## ZrCoBi [F-43m]
GW (G0W0 from PBEsol) results
calculated bandgap energy: 1.15 eV

## SbVP2Br2 [P-6m2]
revPBE results
density of states within about 0.2 eV of the Fermi energy: 0.559 states/eV per atom

## B2 NiAl [Pm-3m]
DFT-PBEsol results
cell volume per atom: 11.7 Å³/atom
expt.: volume 11.96 Å³/atom (diffraction)

## KNaTiO3 [C2/c]
DFT-PBE results
remark: doubtful
m_h* (harmonic average over directions): 2.629 m_e

## WMoP2I2 [P-6m2]
r²SCAN+rVV10 results
density of states within about 0.2 eV of the Fermi energy: 0.661 states/eV per atom

## ScAlTe2H2 [Pmm2], at 12 GPa
DFT-PBE results
density of states within about 0.2 eV of the Fermi energy: 0.166 states/eV per atom

## RhPb [P63/mmc]
DFT-PBEsol results
cell volume per atom: 21.6 Å³/atom
expt.: RhPb (P6/mmm): volume 20.61 Å³/atom (diffraction)

## RhCoPt2 [C2/m], under uniaxial strain of -2% in the [001] direction
DFT-PBEsol results
cell volume per atom: 13.6 Å³/atom

## Cu2InAlTe4 [I-4], -1.2% uniaxial strain along [110]
DFT-PBEsol results
calculated bandgap energy: 0.52 eV

## FeCo7 [P4/mmm]
DFT (LDA) results
net magnetization: 1.66 μB/atom

## ZrPtSi [Pnma], ε_biax = -3% in the (001) plane
MACE-MPA-0 (machine-learned potential) results
remark: without LO-TO splitting
highest-frequency Γ mode without LO–TO splitting: 363 cm⁻¹

## zinc-blende NbN [F-43m]
DFT-PBE results
remark: doubtful: it includes the strain energy of another functional's geometry
heat of formation: -0.74 eV atom⁻¹
expt.: NbN (phase not stated): formation enthalpy -56.2 kcal/mol (298 K)

## TaMo2ReS8 [P2/m], P = 1.5 GPa
r²SCAN+D3(BJ) results
a: 5.557 angstrom
lattice constant b: 3.214 angstrom
cell parameter along the c axis: 11.94 angstrom
crystal density: 6.424 g cm⁻³
average nearest-neighbour interatomic distance: 2.412 angstrom
shortest S nearest-neighbour distance: 2.398 angstrom

## AgHF2 [R-3m]
DFT-PBEsol results
crystal density: 4.413 g cm⁻³
average nearest-neighbour interatomic distance: 1.470 angstrom
a: 3.691 angstrom
average distance from the Ag site to its 6 nearest neighbors: 2.444 angstrom

## ordered Zn0.25Hg0.75S [Cm]
DFT-PBEsol results
cell volume per atom: 23.9 Å³/atom

## Pb2O3 [Cmcm]
DFT-PBE results
remark: doubtful: it includes the strain energy of another functional's geometry
heat of formation: -0.94 eV atom⁻¹
expt.: Pb2O3 (P21/c): formation enthalpy -491.7 kJ/mol (298 K)

## SrCr2Ta2O9 [Aea2]
DFT-r2SCAN results
net magnetization: 0.43 μB/atom

## L12 Pt3Cd
RPBE results
density of states within about 0.2 eV of the Fermi energy: 0.959 states/eV per atom
average Fermi velocity: 4.069 10⁵ m/s

## Na2Sr2CS [P-6], under uniaxial strain of +3% in the [0001] direction
DFT-PBEsol results
a: 7.157 angstrom
cell parameter along the c axis: 8.851 angstrom
crystal density: 3.366 g cm⁻³
average nearest-neighbour interatomic distance: 2.768 angstrom
shortest S nearest-neighbour distance: 2.776 angstrom
maximum first-shell bond length around sulfur: 3.169 angstrom

## SbFe3O6 [R3]
DFT (LDA) results
net magnetization: 0.39 μB/atom

## GaAl2BP4 [Pmm2]
DFT (LDA) results
m_h* (harmonic average over directions): 0.294 m_e

## BaAl2HfO6 [I-42m]
PBE0@PBE results
calculated bandgap energy: 5.86 eV

## BaPbSn2O6 [P4/mmm], P = 5 GPa
DFT (LDA) results
calculated lowest direct bandgap: 2.126 eV

## Na2BiSbTe4 [C2/m]
PET-OMat-S (machine-learned potential) results
lowest optical-branch frequency at the BZ center (negative for an imaginary mode): 42.15 cm⁻¹